Calculated properties

| Formula | Symmetry | System | Functional | Remark | Result | expt. |
|---|---|---|---|---|---|---|
| monoclinic CuYSe2 | C2/m, monoclinic | - | SCAN | doubtful: it includes the strain energy of another functional's geometry | E_f -1.4 eV/atom | - |
| CrPd9Au2 | P4/mmm | - | GGA-PBEsol | - | total magnetic moment per atom 0.2 μB/atom | - |
| orthorhombic BiF3 | Cmcm, orthorhombic | - | GW (G0W0 from r2SCAN) | - | calculated smallest direct gap 7.197 eV; median energy of optical excitations 10.51 eV | - |
| trigonal CrTaTi4B4 | P3m1, trigonal | - | GAM | - | average DOS within approximately ±0.2 eV of the Fermi level 0.749 states/eV per atom; spin polarisation in the vicinity of the Fermi level -0.64 %; largest single-site spin moment (m_max) 1.943 μB | - |
| NbRu6Si5 | Cmmm | - | GGA-PBEsol | - | E_f -0.6 eV/atom | - |
| cubic MnFe | Pm-3m, cubic | - | MACE-MPA-0 (machine-learned potential) | - | E_f 0.1 eV/atom | - |
| dimorphite (As4S3) | - | at a pressure of 0.5 GPa | r2SCAN+D3(BJ) | - | conduction-band effective mass 0.96 m₀ | - |
| tetragonal Ni3Pt2 | I4/mmm, tetragonal | - | r²SCAN | - | calculated E_gap 0.0 eV | - |
| monoclinic Fe2P2O7 | C2/m, monoclinic | - | HSE | - | atomic volume 11 Å^3/atom | Fe2P2O7 (P21/c): volume 10.37 Å³/atom (296 K, diffraction) |
| orthorhombic Na2GeSSe2 | Cmc21, orthorhombic | - | GGA-PBEsol | - | E_f -0.8 eV/atom | - |
| cubic Co2MnGe | Fm-3m, cubic | (001) in-plane biaxial strain of -3% | PBEsol+SOC | - | total magnetic moment per atom 1.2 μB/atom | unstrained Co2MnGe (Fm-3m): saturation moment per atom 1.278 μB (saturation magnetisation) |
| Al2ZnO4 spinel | Fd-3m, cubic | - | GGA-PBEsol | doubtful | harmonic average of the effective mass of holes over crystal directions 0.872 m₀ | - |
| rhombohedral HgFeLa2O6 | R-3, rhombohedral | at the lattice parameters of La2FeZnO6 | GGA-PBEsol | - | calculated E_gap 0.0 eV | - |
| cubic NiMn2Cr | Fm-3m, cubic | - | revTPSS | doubtful | total magnetic moment per atom 1.1 μB/atom | - |
| Zr6CSb | R-3 | - | AM05 | - | atomic volume 20 Å^3/atom | - |
| triclinic Zn3Mg2Te2O3 | P1, triclinic | - | HSE | - | atomic volume 17 Å^3/atom | - |
| K2ZrTaO6 | Fm-3m | +2.25% biaxial strain in the (001) plane, other dimensions held | HSE | - | average DOS within approximately ±0.2 eV of the Fermi level 0.469 states/eV per atom; elastic strain energy 17.64 meV per atom; mean in-plane stress (negative in compression) 8.629 GPa | - |
| NaInO2 | R-3m | -1.6% uniaxial strain along [1-100] | HSE | - | unit-cell edge length a 3.208 Å; c-axis lattice parameter 16.46 Å; density ρ 5.707 g/cc; average distance from each atom to its closest neighbor 2.242 Å; minimum distance from O to its nearest neighbors 2.182 Å; maximum first-shell bond length around oxygen 2.449 Å | unstrained NaInO2 (CsCl2I type, R-3m): a = 3.235, c = 16.35 Å |
| orthorhombic Zn2CuBa | Cmcm, orthorhombic | uniaxial strain ∥ [100]: +1.5%, transverse dimensions constant | LDA | - | average DOS within approximately ±0.2 eV of the Fermi level 0.512 states/eV per atom | - |
| InScB2N4 | P3m1 | - | HSE03 | - | calculated E_gap 2.2 eV | - |
| tetragonal ReLiO4 | I41cd, tetragonal | - | r²SCAN | doubtful: two programs disagree under PBEsol | conduction-band effective mass 5.37 m₀ | - |
| trigonal ordered Ga0.5Al0.5As | P3m1, trigonal | - | QSGW | - | calculated E_gap 2.1 eV | - |
| tetragonal Mo5AlTiTa | I4mm, tetragonal | - | r2SCAN+SOC | - | average DOS within approximately ±0.2 eV of the Fermi level 0.867 states/eV per atom | - |
| cubic LaMg2Ba | Fm-3m, cubic | at the lattice parameters of CaMg2La | GGA-PBEsol | - | average DOS within approximately ±0.2 eV of the Fermi level 1.053 states/eV per atom; Fermi velocity averaged over the Fermi surface 3.590 10⁵ m/s | - |
| orthorhombic CdErCsSe3 | Cmcm, orthorhombic | - | PET-OMat-S (machine-learned potential) | - | softest optical mode frequency at q = 0 (negative if unstable) 29.57 cm^-1 | - |
| rhombohedral HgAsP | R3m, rhombohedral | - | HSE | - | calculated smallest direct gap 1.503 eV | - |
| rhombohedral MoRaF6 | R-3m, rhombohedral | (11-20)-plane biaxial strain: +2%, cell clamped out of plane | r2SCANh | - | total magnetic moment per atom 0.2 μB/atom | - |
| trigonal Ga2B2As3Sb | P3m1, trigonal | - | HSE | - | softest optical mode frequency at q = 0 (negative if unstable) 42.61 cm^-1 | - |
| trigonal AlRuKH6 | P312, trigonal | - | MACE-MPA-0 (machine-learned potential) | - | softest optical mode frequency at q = 0 (negative if unstable) 66.58 cm^-1 | - |
| HfZr5GaSb2 | Amm2 | - | HISS+SOC | - | average DOS within approximately ±0.2 eV of the Fermi level 0.269 states/eV per atom | - |
| rhombohedral Cu3SrBa2As3 | R32, rhombohedral | ordered, space group R32, 42% unlike pairs | HSE | doubtful | calculated E_gap 0.4 eV | - |
| rhombohedral Cu3Ni3Ti2 | R32, rhombohedral | - | GGA-PBEsol | - | average DOS within approximately ±0.2 eV of the Fermi level 0.493 states/eV per atom | - |